DFT results

1. ScPt₉In₄ in #194: r2SCAN meta-GGA modulus of rigidity 70 GPa, Young's modulus 184 GPa
2. GdCuMg7Hg23Te32 in Cm: r2SCAN+rVV10 modulus of rigidity 12 GPa, Young's modulus 34 GPa
3. PbYO₂ in #166: r2SCAN meta-GGA modulus of rigidity 40 GPa, Young's modulus 106 GPa
4. Ba₂Sr₂SiTe₂ in #24: r2SCAN+rVV10 modulus of rigidity 20 GPa, Young's modulus 49 GPa
5. Be₂AlCN in #194: r2SCAN meta-GGA modulus of rigidity 168 GPa, Young's modulus 397 GPa
6. CdZnO₂ in #156: r2SCAN meta-GGA modulus of rigidity 25 GPa, Young's modulus 70 GPa
7. MnWSb₇(BF₄)₇F₃₆ in #35: r2SCAN+rVV10 modulus of rigidity 9 GPa, Young's modulus 23 GPa
8. W₉FeAl in #65: r2SCAN meta-GGA modulus of rigidity 120 GPa, Young's modulus 314 GPa
9. TbNi₄B in #191: r2SCAN meta-GGA modulus of rigidity 84 GPa, Young's modulus 218 GPa
10. WSi in #123: r2SCAN meta-GGA modulus of rigidity 176 GPa, Young's modulus 429 GPa
11. CdSnAs₂ (cadmium tin arsenide) in #55: r2SCAN+rVV10 modulus of rigidity 20 GPa, Young's modulus 54 GPa; vs experiment: CdSnAs2 (I-42d): Young's modulus 75 GPa
12. NiCu₆Al₈ in #221: r2SCAN meta-GGA modulus of rigidity 65 GPa, Young's modulus 168 GPa
13. CsSc₉Ir₈Pt₄Al₅Te₂ in #47: r2SCAN meta-GGA modulus of rigidity 50 GPa, Young's modulus 124 GPa
14. DyTiFe11 in Imm2: r2SCAN meta-GGA modulus of rigidity 71 GPa, Young's modulus 181 GPa
15. PbSbF₇ in #14: r2SCAN meta-GGA modulus of rigidity 9 GPa, Young's modulus 23 GPa
16. LiV₄C₄ in #139: r2SCAN meta-GGA modulus of rigidity 114 GPa, Young's modulus 284 GPa
17. LiAgZn4Al2O8 in Pc: r2SCAN meta-GGA modulus of rigidity 43 GPa, Young's modulus 116 GPa
18. Gd₂O₃ (gadolinium oxide) in #166: r2SCAN meta-GGA modulus of rigidity 33 GPa, Young's modulus 92 GPa; vs experiment: Gd2O3 (C2/m): shear modulus 58.8 GPa (polycrystal, room-temperature moduli extrapolated linearly to zero porosity), Young's modulus 157 GPa (powder, sonic resonance)
19. Sr₈Ca₈Y₇Ru₈O₄₅(BO₃) in #1: r2SCAN meta-GGA modulus of rigidity 66 GPa, Young's modulus 170 GPa
20. Li₆Sr₂PbO₆ in #148: r2SCAN meta-GGA modulus of rigidity 52 GPa, Young's modulus 130 GPa
21. SrLaZnSbO6 in P21: r2SCAN meta-GGA modulus of rigidity 62 GPa, Young's modulus 164 GPa
22. Ta₁₁TcGe₂₄ in #5: r2SCAN meta-GGA modulus of rigidity 96 GPa, Young's modulus 238 GPa
23. CaIr₂Al₂ in #139: r2SCAN meta-GGA modulus of rigidity 44 GPa, Young's modulus 119 GPa
24. Sc₃ReC₄ in #71: r2SCAN meta-GGA modulus of rigidity 136 GPa, Young's modulus 333 GPa
25. GdBi₁₈Sb₅Se₃₆ in #6: r2SCAN+rVV10 modulus of rigidity 12 GPa, Young's modulus 33 GPa
26. CsMgF3 in Pm-3m: r2SCAN meta-GGA modulus of rigidity 43 GPa, Young's modulus 107 GPa
27. Sc₂ZrRu₂Ag₂ in #139: r2SCAN meta-GGA modulus of rigidity 61 GPa, Young's modulus 159 GPa
28. Ta₃Co₂Pd₂ in #139: r2SCAN meta-GGA modulus of rigidity 71 GPa, Young's modulus 193 GPa
29. Li₄Zn₂GaNbS₈ in #111: r2SCAN meta-GGA modulus of rigidity 16 GPa, Young's modulus 41 GPa
30. Th₂O₂S in #164: r2SCAN meta-GGA modulus of rigidity 66 GPa, Young's modulus 172 GPa
31. Ca2Ni5O12 in P-1: r2SCAN+U modulus of rigidity 53 GPa, Young's modulus 139 GPa
32. CsRbSi₂Te₄ in #42: r2SCAN meta-GGA modulus of rigidity 5 GPa, Young's modulus 13 GPa